GaInCuAgTe₄ [I4̄] by HSE06+D3 -> net magnetic moment 0.00 μB/atom
PtTe2Cl6 [P-1] by HSE06 with spin-orbit coupling -> calculated band gap 2.40 eV
Rh₃Cs₂S₆ [C2/m] by r2SCAN -> volume 23.9 Å³/atom
CdAg₂GeTe₃Se [Cm] by r2SCAN+rVV10, with faces that a learned potential relaxed and DFT didn't -> formation energy of a 5 nm particle, from slabs that a learned potential relaxed and DFT didn't -0.102 eV per atom
InY₃ [P6₃/mmc] by r2SCAN+rVV10 -> surface energy of the lowest termination of the easiest face 1.16 J/m²
MgAl2SiN4 [Pmn21], (100) surface by r2SCAN (remark: from the mean of two faces 0.8 eV apart) -> semilocal ionisation energy 6.12 eV, semilocal electron affinity 1.21 eV
Os₂YSi₂ [I4/mmm] by r2SCAN -> density 10.46 g/cm³, energy above competing phases -99 meV/atom, cohesive energy 6.72 eV/atom, states at Fermi level 0.52 per eV per atom
CaCu5-type SrCu5 [P6/mmm] by r2SCAN -> volume 15.6 Å³/atom; vs measured: volume 16.21 Å³/atom (diffraction)
BaZr(BO3)2 [R-3c] by HISS -> calculated band gap by HISS 6.99 eV, calculated excess of the least direct gap over the band gap by HISS 0.00 eV
NbPt3 [Pmmn], (100) surface, slab: large by RPBE -> adsorption energy of O by RPBE -0.65 eV
Al₁₈Cr₁₈V₁₈C₁₇ [P3̄m1], spin-unpolarized by r2SCAN -> volume 11.4 Å³/atom
Sn₄SI₆ [C2/m], (001) slab by r2SCAN+rVV10 -> surface energy 0.19 J/m2